Simulation summary

Crystal; Symmetry; System; Method; Remark; V/N [Å3/atom]; experimental value
Ba3Nb2TiO9; P-3m1; -; SevenNet-0 (machine-learned potential); -; 14.0; -
CH7N7O4; Pc; at 3 GPa; SCAN+rVV10; doubtful: the cell isn't fully relaxed; 7.8; CH7N7O4 (Pc) at ambient pressure: volume 9.59 Å³/atom (293 K, diffraction)
trigonal VWS₃Se; P3m1, No. 156; at p = 8 GPa; r²SCAN+D3(BJ); -; 16.3; -
trigonal ordered PbI₁.₅Br₀.₅; P3̄m1, No. 164; -; r2SCAN; -; 36.7; -
rhombohedral ordered In₀.₇₅Al₀.₂₅Sb₀.₃₇₅As₀.₆₂₅; R3m, No. 160; -; PBEsol; -; 29.2; -
cubic Rb₃TaTe₄; I4̄3m, No. 217; -; MS1; -; 45.3; -
orthorhombic VWNi₈; Pmmm, No. 47; -; r2SCAN; -; 11.2; -
cubic TiCo₅; F4̄3m, No. 216; -; r2SCAN; doubtful; 11.8; -